Calculated properties

| Compound | Symmetry | Case | Method | Remark | Result | measured |
|---|---|---|---|---|---|---|
| monoclinic Ge6SeTe5 | Cm | - | HSE06@PBE | - | computed largest Eg near the Fermi energy 0.748 eV; computed HOMO-LUMO gap 0.748 eV | - |
| SnSi2Ge3 | Cm | P substituting for Ge (site 6 of 6), 1 in 18 | r2SCAN+rVV10 | doubtful | substitution energy 0.52 eV | - |
| hexagonal C3Ga3In | P-6m2 | - | PBEsol | - | formation enthalpy 0.72 eV per atom | - |
| rhombohedral Pb4SSe3 | R-3m | As(Se) (site 1 of 2), substitution level 1/12 | PET-OMat-S (machine-learned potential) | - | substitution energy 1.43 eV | - |
| trigonal Al8SSe7 | P3m1 | Cl(Se) (site 4 of 7), substitution level 1/28 | PBE+D3 | doubtful: it includes the strain energy of another functional's geometry | substitution energy 0.51 eV | - |
| triclinic Br2NbSSe | P-1 | - | PET-OMat-S+D3(BJ) (machine-learned potential) | - | V/N 24.6 A^3/atom | - |
| vacancy-ordered double perovskite Cl6Rb2Te | Fm-3m | (111) face, 6.1 Å thick film | LDA | doubtful: it includes the strain energy of another functional's geometry | surface energy γ 0.11 J/m² | - |
| IrRhPd2 | C2/m | (010) surface, 4.1 Å film | PET-OMAD-S (machine-learned potential) | - | surface energy γ 2.35 J/m² | - |
| trigonal MnTe2Zn | P312 | - | LDA | not the ground state; doubtful: it includes the strain energy of another functional's geometry | formation enthalpy 0.12 eV per atom | - |
| Ca6Ge2SO | C2/m | - | LDA | - | V/N 23.3 A^3/atom | - |
| trigonal AlGa2P3 | P3m1 | (11-20) face, 5.8 Å thick film | PET-OMAD-S (machine-learned potential) | - | surface energy γ 0.97 J/m² | - |
| In2SSe | - | In(Se)⁰ in a sheet, supercell size: 36 atoms, reference: pure elements | PBE | doubtful | defect formation energy 2.55 eV | - |
| KInS2 | R-3m | - | PBE | - | computed band gap 1.97 eV | - |
| trigonal Cd2MgS4Zn | P3m1 | Fe(Zn), substitution level 1/4 | PBEsol | - | unit-cell edge length a 4.001 Å; unit-cell parameter c 13.14 Å; ⟨d⟩ from the doped site to its 4 NNs 2.350 Å; relative change in mean atomic volume -0.259 % | - |
| HfNbCN | R3m | (11-20) surface, 4.8 Å film | PBE | - | electron work function 3.71 eV | - |
| trigonal Al2AsP | P3m1 | (11-20) face, 7.8 Å thick film | LDA | - | mean nearest-neighbour distance 2.345 Å; height difference between the highest and lowest nuclei in the film 6.472 Å; min. internuclear distance 2.296 Å | - |
| tetragonal HfO8Si2Zr | I-4m2 | V(Si)⁰ (site 1 of 2), periodic cell with 36 atoms | WC | - | computed largest Eg near the Fermi energy 3.646 eV; computed HOMO-LUMO gap 0.000 eV | - |
| Ta4NbC5 | I4/mmm | - | LDA | - | density of states within about 0.4 eV of the Fermi energy 0.331 states/eV per atom | - |
| NiSi | - | (100)-oriented slab, film thickness ~8 Å | PBEsol | - | unit-cell edge length a 3.354 Å; b 5.506 Å; mean nearest-neighbour distance 2.262 Å; height difference Δz between the highest and lowest atoms 6.670 Å | - |
| rock-salt MgO | - | (001) face, 10.5 Å thick film | HSE06@PBE | - | electron affinity (EA) 1.30 eV | MgO (Fm-3m): electron affinity = 1 eV |
| zircon-type O4PSc | I41/amd | Si(P), substitution level 1/6 | PBEsol | doubtful: the moment doesn't fit the electron count, so bands are partly filled on this k-mesh | computed largest Eg near the Fermi energy 4.459 eV; computed HOMO-LUMO gap 0.000 eV | undoped O4PSc (I41/amd): optical gap = 7.5 eV (powder, exciton peak in VUV luminescence excitation spectrum) |
| RuWO5 | Amm2 | N substituting for O (next to 2 W), under +0.75% of biaxial strain in the (100) plane (on the ordered crystal's own axes), 10% N | PBEsol | - | density of states within about 0.4 eV of the Fermi energy 0.289 states/eV per atom | - |
| rhombohedral CHfNTi | R3m | (11-20) face, 6.3 Å thick film | vdW-DF-cx | - | density of states within about 0.2 eV of the Fermi energy 0.441 states/eV per atom | - |
| HfSnS4 | Imma | (110) surface, 10.3 Å film | vdW-DF | - | computed band gap 1.14 eV | - |
| C54-Si2Ti | - | As(Si), doped at 1 in 24, biaxially strained by +1% in the (001) plane | MACE-MPA-0 (machine-learned potential) | - | substitution energy 0.19 eV | - |
| rhombohedral Bi2GeTe4 | R-3m | atomically thin sheet, 1L | rev-vdW-DF2 | - | ionization potential 5.37 eV | - |
| rhombohedral AlCo | R-3m | - | PBEsol | - | magnetization M 0.32 μB/atom | - |
| tetragonal NbRu2Ta | P4/mmm | (110) face, 8.7 Å thick film | PBE | - | mean nearest-neighbour distance 2.651 Å; height difference between the highest and lowest nuclei in the film 6.713 Å; min. internuclear distance 2.573 Å | - |
| trigonal AsGaInP | P3m1 | (11-20) face, 8.3 Å thick film | HSE06@PBE | - | ionization potential 5.63 eV | - |
| rhombohedral Cl2CsO6Rb | R3m | Te(Cl) (site 2 of 2), substitution level 1/6 | PBE | - | unit-cell edge length a 6.377 Å; ⟨d⟩ from the doped site to its 3 NNs 1.845 Å; relative change in mean atomic volume 1.222 % | - |
| hexagonal C6Li | P6/mmm | (10-10) face, 3.7 Å thick film | PBE+D3 | - | electron work function 6.22 eV | - |
| orthorhombic C3Ta2V | Immm | - | r²SCAN | - | V/N 10.5 A^3/atom | - |